Task: estimate the GW (G₀W₀@PBEsol) result for K2NiF4-type Ba2SnO4.
Answer: calculated minimum direct energy gap 4.671 eV

Task: estimate the rev-vdW-DF2 result for cinnabar HgTe.
Answer: cell volume per atom 32.0 Å3/atom
Measurements on HgTe (F-43m) find a volume of 33.50 Å³/atom (diffraction).

Q: What does HISS give for Nb2CSb MAX phase?
A: The average DOS within approximately ±0.2 eV of the Fermi level is 0.358 states/eV per atom.

Q: What does GW (G₀W₀@r²SCAN) give for monoclinic Ag2HgGeS3Te in Cm (+3% (001) biaxial strain) (remark: doubtful)?
A: The calculated VBM–CBM gap is 0.61 eV.

Q: What does DFT-PBEsol give for orthorhombic Li2PbGeSe2S2 in Fmm2?
A: The cell volume per atom is 21.6 Å3/atom.

Q: What does DFT-HSE06 give for tetragonal AuInPd2 in P4mm?
A: The heat of formation is -0.41 eV atom⁻¹.

Q: What does DFT-r2SCAN give for monoclinic BeCuGaS3 in Cm?
A: The me* is 0.27 mₑ.

Q: What does DFT-HSE06 give for rhombohedral ordered ZnS0.5Se0.5 in R3m ((0001) in-plane biaxial strain of +2%, no out-of-plane cell relaxation)?
A: The calculated VBM–CBM gap is 2.51 eV.

Q: What does HISS give for trigonal Pt3Hg2 in P-3m1?
A: The calculated VBM–CBM gap is 0.00 eV.

Task: estimate the N12 result for monoclinic Ga2AlN2Sb in Cm.
Answer: average DOS within approximately ±0.4 eV of the Fermi level 0.186 states/eV per atom

Task: estimate the HISS result for orthorhombic Pt5ZnAl2 in Cmmm.
Answer: average DOS within approximately ±0.2 eV of the Fermi level 0.126 states/eV per atom

Task: estimate the EV93 result for tetragonal Sr2GaNbO6 in I4/m (remark: doubtful).
Answer: me* 1.55 mₑ

Q: What does DFT-r2SCAN give for Mg2CdZn2S5 in R3m?
A: The direction-averaged hole mass mh (harmonic mean) is 0.654 mₑ.

Task: estimate the MS0 result for cubic IrPt7 in Fm-3m (remark: doubtful: it includes the strain energy of another functional's geometry).
Answer: heat of formation 0.06 eV atom⁻¹

Q: What does DFT-HSE06 give for hexagonal Y2Ni2Te in P-6m2 (-2% (0001) biaxial strain)?
A: The lowest Γ-point phonon frequency excluding acoustic modes (imaginary reported as negative) is -42.81 cm^-1.

Task: estimate the DFT (LDA) result for open-framework Si (Si24) in Cmcm (+1% (010) biaxial strain) (remark: without LO-TO splitting).
Answer: highest phonon wavenumber at q = 0 (without LO–TO splitting) 524 cm^-1
As measured, unstrained Si (diamond cubic, Fd-3m) has a highest zone-centre phonon of 520 cm⁻¹ (single crystal, micro-Raman).